First-principles data

At the r2SCAN level, Pd₅Pt (Cmmm) shows a formation enthalpy of -0.01 eV atom⁻¹.
At the r2SCAN+rVV10 level, Ag₂CuBr₄ (I4̄2m) shows a formation enthalpy of -0.38 eV atom⁻¹.
At the r2SCAN level, antimonic oxide (Sb₂O₅) (Cmmm) shows a formation enthalpy of -1.32 eV atom⁻¹. In experiments on Sb2O5 (C2/c), the formation enthalpy is -971.9 kJ/mol (298 K, Barin thermochemical tables).
According to r2SCAN+rVV10, NaLiSn2Se4 (Fmm2) has a formation enthalpy of -0.77 eV atom⁻¹.
According to r2SCAN, ErPdGa₂ (Cmcm) has a formation enthalpy of -0.86 eV atom⁻¹.
At the r2SCAN level, Zr₂Ir₅Si₃ (Cmc2₁) shows a formation enthalpy of -0.94 eV atom⁻¹.
At the r2SCAN+rVV10 level, KCuZrTe2S (Cmcm) shows a formation enthalpy of -1.11 eV atom⁻¹.
According to r2SCAN, SrUO₂(SeO₃)₂ (P1̄) has a formation enthalpy of -2.17 eV atom⁻¹.
At the r2SCAN+U level, CsMnCl₃·2H₂O (Pcca) shows a formation enthalpy of -1.49 eV atom⁻¹.
According to r2SCAN, Li₈Hg₂In (R3̄m) has a formation enthalpy of -0.29 eV atom⁻¹.
At the r2SCAN+U level, SrV₂O(PO₄)₂ (Pnma) shows a formation enthalpy of -2.79 eV atom⁻¹.
At the r2SCAN level, CaLaCuGa (F4̄3m) shows a formation enthalpy of -0.34 eV atom⁻¹.
At the r2SCAN level, La₂Ni₃Ge₅ (Ibam) shows a formation enthalpy of -0.69 eV atom⁻¹.
At the r2SCAN level, ZrMo₆S₈ (R3̄) shows a formation enthalpy of -0.93 eV atom⁻¹.
According to r2SCAN+rVV10, Ag₃PtCl₈ (C222) has a formation enthalpy of -0.66 eV atom⁻¹.
According to r2SCAN, Na₃TlF₆ (R3̄) has a formation enthalpy of -2.60 eV atom⁻¹.